- cassiterite (stannic oxide): r2SCAN meta-GGA density 6.869 g/cm³, mean distance to the nearest neighbour 2.062 Å, lattice constant a 4.766 Å, lattice constant c 3.208 Å, mean distance from the Sn site to its 6 nearest neighbours 2.067 Å [expt.: density 6.95 g/cm³ (cassiterite, single crystal), a = 4.74 Å]
- breithauptite (nickel antimonide) (No. 194): r2SCAN meta-GGA (remark: doubtful: it includes the strain energy of another functional's geometry) formation energy -0.26 eV per atom [expt.: formation enthalpy -20 kcal/mol, or -0.434 eV/atom (298 K)]
- AlInN2 (R3m): DFT (PBEsol) lattice constant a 3.301 Å, lattice constant c 16.39 Å, density 5.468 g/cm³, mean distance to the nearest neighbour 1.951 Å, shortest distance from In to its first shell of neighbours 2.098 Å, longest distance from In to its first shell of neighbours 2.174 Å
- WGeSi (No. 6), biaxially strained by -2% in the (001) plane: DFT (PBE) volume 14.1 Å³ per atom
- Nb6AlBi (No. 200): DFT-LDA formation energy -0.06 eV per atom
- zincblende aluminium phosphide, biaxially strained by -1.2% in the (110) plane: DFT (PBE) volume 20.6 Å³ per atom
- GaAlAsBi (No. 25): PET-MAD-S 1.6 (machine-learned potential) formation energy -0.21 eV per atom
- gray arsenic, -1.2% uniaxial strain parallel to [1-100]: SevenNet-l3i5+D3(BJ) (machine-learned potential) (remark: without LO-TO splitting) highest zone-center phonon frequency 238 cm⁻¹ [expt.: unstrained As (R-3m): highest zone-centre phonon 257 cm⁻¹ (A1g mode, crystalline arsenic, Raman)]
- FeZrN2Cl (No. 22): SevenNet-l3i5 (machine-learned potential) highest zone-centre vibration of the computed cell 849.2 cm⁻¹
- YVN2Br2 (No. 160): PBE+D3(BJ) hole mass (harmonic mean over directions) 1.835 m_e
- LaYNi2O6 (No. 123): TPSS (remark: doubtful: it includes the strain energy of another functional's geometry) formation energy -2.17 eV per atom
- zincblende magnesium sulphide: DFT-LDA volume 22.5 Å³ per atom [expt.: MgS (Fm-3m): volume 17.61 Å³/atom (diffraction)]